crystal; symmetry; case; method; remark; result; observed
blue gold (AuIn2); -; -; rSCAN; -; "average DOS within approximately ±0.2 eV of the Fermi level 0.335 states/eV per atom; average Fermi velocity 12.08 10⁵ m/s"; -
ZrTiPd; P4/nmm; +1.6% biaxial strain in the (001) plane; PBEsol; without LO-TO splitting; maximum zone-center phonon frequency (no LO-TO splitting) 287 cm^-1; -
LaCu4; I4/mmm, #139; -; r2SCAN; -; formation energy per atom -0.04 eV atom⁻¹; -
rock salt GaN; -; -; r2SCAN; without LO-TO splitting; maximum zone-center phonon frequency (no LO-TO splitting) 252 cm^-1; GaN (F-43m): highest zone-centre phonon 552 cm⁻¹
ZrCuGaAl; Pmmm, #47; -; PBEsol; -; "lowest zone-center optical phonon frequency (negative if imaginary) 102.9 cm^-1; λ_ep 0.283; electronic MFP λ_e (T = 300 K) 10.31 nm"; -
Mg2SeTe; R-3m, #166; pressure: 1 GPa; PET-OMAD-S (machine-learned potential); -; "isotropic average of the lattice thermal conductivity tensor at 300 K 3.269 W/mK; in-plane (⊥ c) lattice thermal conductivity at 300 K 3.122 W/mK; κ_ph ∥ c at 300 K 3.564 W/mK; isotopically pure lattice thermal conductivity κ_pure at 300 K, averaged over x, y and z 3.324 W/mK"; -
IrCu3; P-6m2, #187; -; r2SCAN+SOC; -; mean atomic volume 12.5 Å3/atom; -
LaAuGa2Al4; P4/mmm, #123; -; r2SCAN; -; mean atomic volume 19.4 Å3/atom; -
Ta2Zr3VN6; P-6m2, #187; -; PBEsol+DMFT; -; computed energy gap 0.00 eV; -
Ba2CaPbTe4; P2/m; -; PBEsol; -; "hole eff. mass (directional harmonic avg.) 0.536 m_e; Voigt–Reuss–Hill shear modulus 19.87 GPa; isotropic Young's modulus in the Voigt–Reuss–Hill (VRH) scheme 50.53 GPa; ν_H 0.271; longitudinal sound velocity v_l (polycrystalline) 3.304 km/s"; -
YGa3N4; Pmm2, #25; -; r2SCAN+D3(BJ); -; mean atomic volume 12.7 Å3/atom; -
V3Rh5; Amm2; -; r2SCAN+SOC; doubtful: the average over energy may be far from the value at the Fermi level itself, and can even change the other way; average DOS within approximately ±0.2 eV of the Fermi level 0.947 states/eV per atom; -
SrMn2Cl6; P-31m; -; r2SCAN; doubtful; electron effective mass m* 2.18 m_e; -
In5As4Sb; R3m, #160; uniaxial [11-20] strain of -1.5%; PET-MAD-S 1.6 (machine-learned potential); without LO-TO splitting; maximum zone-center phonon frequency (no LO-TO splitting) 225 cm^-1; -
ZrTi3Pd2; Amm2; -; HSE06; -; computed energy gap 0.00 eV; -
ScGaO3; R-3c; -; MACE-MPA-0+D3(BJ) (machine-learned potential); -; mean atomic volume 10.4 Å3/atom; -
RbBaAs; P4/nmm; -; MGGAC; -; computed energy gap 1.55 eV; -
K2Au2SeS; Pmc2_1, #26; -; PBEsol; -; formation energy per atom -0.70 eV atom⁻¹; -
CsScS2; P63/mmc; -1.5% uniaxial strain along [1-100]; HISS; -; computed energy gap 3.02 eV; -
Y2AgCu3; P4mm, #99; -; r2SCAN; -; "lattice parameter a 3.514 Å; c lattice constant 8.951 Å; ρ 7.157 g/cc; average nearest-neighbour interatomic distance 2.791 Å"; -
ZnAl2SiN4; I-42m, #121; in the ZnAl2GeN4 lattice; BEEF-vdW; -; lowest zone-center optical phonon frequency (negative if imaginary) 202.6 cm^-1; -
NaLi2ScP2; P-3m1, #164; -; PBEsol+SOC; doubtful: the gap is so narrow that the bands may be inverted; electron effective mass m* 0.54 m_e; -
Cd3HgS2Se2; R3m, #160; -; PET-OMat-S (machine-learned potential); -; formation energy per atom -0.51 eV atom⁻¹; -
Rh4PtAl5; P4/mmm; -; PBEsol; -; lowest zone-center optical phonon frequency (negative if imaginary) 57.54 cm^-1; -
tetragonal Pt2Si; -; -; HSE06; -; lowest zone-center optical phonon frequency (negative if imaginary) 140.7 cm^-1; -
LaAg2In; Fm-3m; -; OFR2; -; formation energy per atom -0.39 eV atom⁻¹; -
Y2Si2O7; Fd-3m, #227; -; LDA; -; mean atomic volume 9.9 Å3/atom; Y2Si2O7 (C2/m): volume 12.92 Å³/atom (280 K, diffraction)
LiCuGa2Se4; I-42m, #121; uniaxial [100] strain of -0.5%; HSE06; -; "computed lowest direct band-gap energy E_dir 1.606 eV; energy difference ΔE with respect to the unstrained lattice 0.073 meV per atom; tension-positive uniaxial stress -0.211 GPa"; -
CuAlTe2; I-42d, #122; -2.4% (001) biaxial strain; optB86b-vdW+U; -; mean atomic volume 27.1 Å3/atom; -
Sr4SnAs; Cmcm, #63; -; LDA; -; mean atomic volume 33.2 Å3/atom; -
CsMgAgS2; Cmme, #67; -; HSE06; -; computed energy gap 3.39 eV; -
NbS2IBr; P-1; -; LDA; doubtful: it includes the strain energy of another functional's geometry; formation energy per atom -1.06 eV atom⁻¹; -